* HgZn2SeTe2 (100) surface in Imm2, thickness t = 4.3 Å: DFT (PBE) (remark: doubtful: it includes the strain energy of another functional's geometry) surface energy per unit area 0.2 J/m^2
* Bi2Sb2SeTe5, atomically thin sheet: HSE06 hybrid DFT (remark: doubtful) ionization potential (IP) 5.5 eV
* Ca4Te3Se in Pm-3m, Pb substituting for Ca (next to 2 Se and 4 Te), 1 in 16: DFT (PBEsol) cell length a 6.213 Å, average distance from the impurity site to the 6 nearest atoms 3.148 Å, relative change in volume per atom 0.726 %
* CoPtSi4 (101) surface in P4/mmm, thickness t = 12.8 Å: DFT-LDA E_vac − E_F 5.0 eV
* BiSb, slab cut parallel to the (11-20) plane, ~9 Å thick: HSE06@PBE electron affinity (EA) 4.2 eV
* delafossite CuInO2 (11-20) surface, thickness t = 9.9 Å: PBE+D3(BJ) ionization potential (IP) 4.5 eV
* TaC in I4/mmm: DFT (PBE) near-Fermi-level density of states (DOS, window half-width ≈ 0.4 eV) 0.320 states/eV per atom, ħω_p (directional average) 8.167 eV, Drude plasma frequency for light polarized in the basal plane 8.176 eV, intraband plasma frequency ω_p (E ∥ c) 8.148 eV, direction-averaged ρλ 7.058 10⁻¹⁶ Ω m², basal-plane ρλ 7.037 10⁻¹⁶ Ω m² [experiment: TaC (Fm-3m): plasma energy = 7.9 eV (fit to optical phase data)]
* InGa2Al5N8 in P-42m: HSE06@PBE calculated widest gap in the density of states around E_F 3.605 eV, calculated HOMO-LUMO gap 3.605 eV
* TiTaGe2 in Amm2, (010) surface, 8.9 Å film: DFT-LDA average nearest-neighbor distance 2.608 Å, geometric slab thickness excluding atomic radii 7.238 Å, shortest interatomic distance d_min 2.558 Å
* LiPt (11-20) surface in P-6m2, thickness t = 6.9 Å: DFT (PBEsol) (remark: doubtful) near-Fermi-level density of states (DOS, window half-width ≈ 0.2 eV) 0.500 states/eV per atom
* antiperovskite Ca3PbO in Pm-3m: revPBE+D3(BJ) atomic volume 22 Å3/atom [experiment: volume = 22.77 Å³/atom (diffraction)]
* AlAs, neutral Al-on-As antisite defect, As-rich case, periodic cell with 32 atoms: MS2 (remark: doubtful: it includes the strain energy of another functional's geometry) energy of formation 5.1 eV
* Sn2SSe in P21/m, sheet, 1 layer: vdW-DF-cx electron affinity (EA) 3.4 eV
* Mo2S3Se in P21/m: r2SCAN+D3(BJ) cell length a 5.541 Å, b 3.201 Å, unit-cell edge length c 12.55 Å, conventional unit-cell parameter β 90.46 °
* SnGeSi in P3m1, In-on-Ge substitution (next to 1 Ge and 3 Sn), 1/8 substitution: DFT (PBE) near-Fermi-level density of states (DOS, window half-width ≈ 0.4 eV) 0.123 states/eV per atom
* Bi2Te2Se in R-3m, atomically thin sheet, 2L: DFT-LDA ionization potential (IP) 5.3 eV
* FePTe3 in C2/m, atomically thin sheet, 1-layer: optB88-vdW (remark: doubtful) E_vac − E_F 4.7 eV
* rock-salt MgS (001) surface, thickness t = 10.4 Å: DFT (PBE) electron affinity (EA) 2.7 eV
* Ga5N2P2As in R3m, Mg-on-Ga substitution (site 4 of 5), dopant: Mg, 20%: DFT (PBE) cell length a 3.581 Å, unit-cell edge length c 47.53 Å, d_avg (doped site to nearest atom) 2.029 Å, relative change in volume per atom -0.365 %
* CdZnTe2 in R3m: PBEsol+D3(BJ) calculated widest gap in the density of states around E_F 0.687 eV, calculated HOMO-LUMO gap 0.687 eV
* β-HgS in F-43m, neutral vacancy on the Hg sublattice, Hg-rich case, periodic cell with 32 atoms: DFT (PBEsol) (remark: doubtful) energy of formation 2.2 eV
* In2GaPSb2 (010) surface in Imm2, thickness t = 13.3 Å: DFT (PBE) E_vac − E_F 4.4 eV
* In2GaSe3 in Cm, atomically thin sheet, 1-layer: PBE+D3(BJ) ionization potential (IP) 5.9 eV
* MnP-type PtGe: SevenNet-l3i5 (machine-learned potential) atomic volume 17 Å3/atom [experiment: volume = 16.08 Å³/atom (diffraction)]
* CoPt2Ni (110) surface in Pmmm, thickness t = 6.5 Å: r2SCAN meta-GGA net magnetization 1.0 μB per atom
* SnGeSiN4 in P21/m, (010) surface, 4.7 Å film: HSE03 calculated band-gap energy 0.8 eV
* Sn5Ge3Si2 in Cm, Al-on-Sn substitution (next to 4 Sn), 1/15 substitution: SCAN (remark: doubtful: it includes the strain energy of another functional's geometry) substitutional energy 0.0 eV
* WVS4 in P-6m2: r2SCAN meta-GGA near-Fermi-level density of states (DOS, window half-width ≈ 0.4 eV) 0.176 states/eV per atom, DOS spin polarization near E_F -56.28 %, maximum atom-resolved spin moment 0.996 μB
* GaF3 in R-3c: SevenNet-0 (machine-learned potential) formation energy from the elements -2.6 eV/atom [experiment: formation enthalpy = -1164 kJ/mol]
* wurtzite AlSb in P63mc, (10-10) surface, 7.6 Å film: HSE06@PBE calculated lowest direct band-gap energy E_dir 1.761 eV [experiment: AlSb (F-43m): smallest direct gap = 2.22 eV (single crystal, 300 K, p-type, electroreflectance)]
* GeSn2N4 in Pm, Al-on-Sn substitution (site 1 of 4), dopant: Al, 25%: RPBE (remark: doubtful: the moment doesn't fit the electron count, so bands are partly filled on this k-mesh) calculated widest gap in the density of states around E_F 0.799 eV, calculated HOMO-LUMO gap 0.000 eV
* Ti2RuCu (110) surface in P4/mmm, thickness t = 8.6 Å: rev-vdW-DF2 near-Fermi-level density of states (DOS, window half-width ≈ 0.2 eV) 0.963 states/eV per atom